Calculated properties

- ε-TaN (space group P$\bar{6}$2m, No. 189): DFT (PBEsol) ab-plane electron-phonon resistivity at 300 K 10.61 μΩ·cm, phonon resistivity ρ$_{ph}$ parallel to c at T = 300 K 10.84 μΩ·cm, electron-phonon coupling constant λ 0.113, electron mean free path (EMFP) at 300 K 33.52 nm [experiment: resistivity 128 μΩ cm (ε)]
- TiMo$_{5}$Pt$_{2}$ (space group P$\bar{4}$m2, No. 115): PET-OMat-S (machine-learned potential) formation energy from the elements -0.2 eV per atom
- RuAgRh$_{2}$ (space group P3m1, No. 156), in the RuAgCu$_{2}$ lattice: DFT (PBEsol) density of electronic states g(E) within roughly 0.2 eV on either side of the Fermi level 1.234 states/eV per atom, average band velocity magnitude at E$_{F}$ 3.284 10⁵ m/s, intraband plasma frequency ω$_{p}$ (isotropic average) 6.301 eV, intraband plasma energy for polarisation parallel to the basal plane 6.899 eV, intraband plasma energy for polarisation parallel to the c axis 4.891 eV, ⟨ρλ⟩ (orientational average) 5.958 10⁻¹⁶ Ω m²
- rock salt RbI: DFT (LDA) ν$_{H}$ 0.306, speed of sound (longitudinal, polycrystalline) 2.433 km s⁻¹, isotropic aggregate V$_{S}$ 1.286 km s⁻¹, Θ$_{D}$ (elastic) 120.0 K [experiment: Poisson's ratio 0.303 (isotropic average of measured elastic constants), longitudinal speed of sound 2.25 km/s (at 298 K), transverse speed of sound 1.198 km/s (298 K), Debye temperature 115 K (calorimetric, fit at T near theta/2)]